Computed values

C8H5ClN4 (P-1), +0.5% biaxial strain in the (001) plane
functional: r2SCAN+D3(BJ)
unit-cell edge length a: 3.709 Å
lattice parameter b: 9.924 Å
unit cell dimension c: 11.23 Å
ρ_calc: 1.605 g/cc
mean nearest-neighbour distance: 1.219 Å
minimum first-shell distance around C: 1.081 Å
measured: C8H5ClN4 (P-1): a = 3.755, b = 10.098, c = 11.314 Å (187 K, X-ray diffraction, on the paper's own axes)

C3H3N7O3 (P-1)
functional: r2SCAN+D3(BJ)
unit-cell edge length a: 5.101 Å
lattice parameter b: 7.635 Å
unit cell dimension c: 9.288 Å
ρ_calc: 1.802 g/cc
mean nearest-neighbour distance: 1.195 Å

Cd1 Hg1 Se8 Si2 Tl4 (P-42m), on the lattice of Tl4CdHgSi2Te8
functional: r²SCAN
remark: doubtful
harmonic average of the effective mass of holes over crystal directions: 1.491 m0

RhCo2Ni2Al5 (P4/mmm)
functional: GGA-PBEsol
frequency of the lowest Γ-point optical mode (negative values denote imaginary frequencies): 95.35 cm⁻¹

Al1 Cr2 In1 O8 (P-3m1)
functional: HSE
calculated lowest direct band-gap energy E_dir: 2.159 eV
harmonic average of the effective mass of holes over crystal directions: 1.552 m0

Ca1 Cu1 Ru1 Si2 (I-4m2), -1.5% biaxial strain in the (001) plane
functional: r²SCAN
mean atomic volume: 16.1 Å³ per atom

Fe4 Ga1 Pt4 (I4/mmm)
functional: r²SCAN
magnetic moment: 1.44 μB per atom

CmCl3 (P63/m)
functional: r²SCAN
remark: without LO-TO splitting
highest-frequency Γ mode without LO–TO splitting: 262 cm⁻¹

Al1 Ga3 S2 Se1 Te1 (P1)
functional: HSE12s
calculated Eg: 1.77 eV

Co1 Fe2 Mn3 (P2/m), -1.5% biaxial strain in the (010) plane, other dimensions held
functional: r²SCAN
remark: doubtful
magnetic moment: 0.00 μB per atom

Mg1 Se2 Zn1 (P3m1)
functional: PBEsol+D3
CBM effective mass: 0.14 m0

Au1 In1 S2 (P42/m), +0.5% biaxial strain in the (001) plane
functional: r²SCAN
remark: doubtful: it relaxed to a cell whose proportions differ from the given one's by over 8%
CBM effective mass: 0.96 m0

Cd3 S1 Te2 (Imm2), -3% biaxial strain in the (001) plane
functional: SOGGA
mean atomic volume: 29.8 Å³ per atom

Al2 Ir1 Mn2 Pt1 Rh2 (I-4)
functional: SevenNet-l3i5 (machine-learned potential)
Hill-averaged shear modulus GH: 47.09 GPa
polycrystalline Young's modulus (Hill): 130.6 GPa
max. Γ phonon freq. (computed cell): 318.3 cm⁻¹
E − E(P-4m2 order, 100% unlike pairs): 12.65 meV atom⁻¹
Hill-averaged Poisson ratio: 0.386

I4 In2 Sn1 (C2/m)
functional: SG4
remark: without LO-TO splitting
highest-frequency Γ mode without LO–TO splitting: 116 cm⁻¹

MoPd8 (I4/mmm), +1.5% biaxial strain in the (001) plane
functional: GFN1-xTB (tight binding)
ΔE vs. the undeformed cell: 2.662 meV atom⁻¹
mean in-plane stress (negative in compression): 1.556 GPa

Fe2P2O7 (C2/m), +1% uniaxial strain along [010]
functional: PBEsol+U+SOC
highest spin moment of any atom: 3.838 μ_B
max. abs. orbital moment on a single atom: 0.037 μ_B

CHCl3 (chloroform) (P63), at 3 GPa
functional: HSE06+D3
CBM effective mass: 1.31 m0

Ba1 I1 Se1 (Immm)
functional: GGA-PBEsol
remark: without LO-TO splitting
highest-frequency Γ mode without LO–TO splitting: 279 cm⁻¹

Co1 O3 Zr1 (R-3)
functional: r²SCAN
mean atomic volume: 11.6 Å³ per atom

B2 Co5 (Cmmm)
functional: r²SCAN
remark: doubtful: it relaxed to a cell whose proportions differ from the given one's by over 8%
magnetic moment: 1.10 μB per atom

Co3 Mg2 Ti2 (R3m)
functional: EAM (force field)
remark: doubtful: it relaxed to a cell whose proportions differ from the given one's by over 8%
elastic stiffness constant C44: 30.04 GPa
Hill-averaged Poisson ratio: 0.347
vL (polycrystal): 5.681 km/s
aggregate shear-wave velocity VS: 2.747 km/s
Debye temperature from elastic constants: 364.7 K

Ag3 Fe2 Ir1 Ni1 (Cm)
functional: r²SCAN
magnetic moment: 1.09 μB per atom

K1 La1 O6 Sn1 Zr1 (I-4)
functional: GGA-PBEsol
mean atomic volume: 13.5 Å³ per atom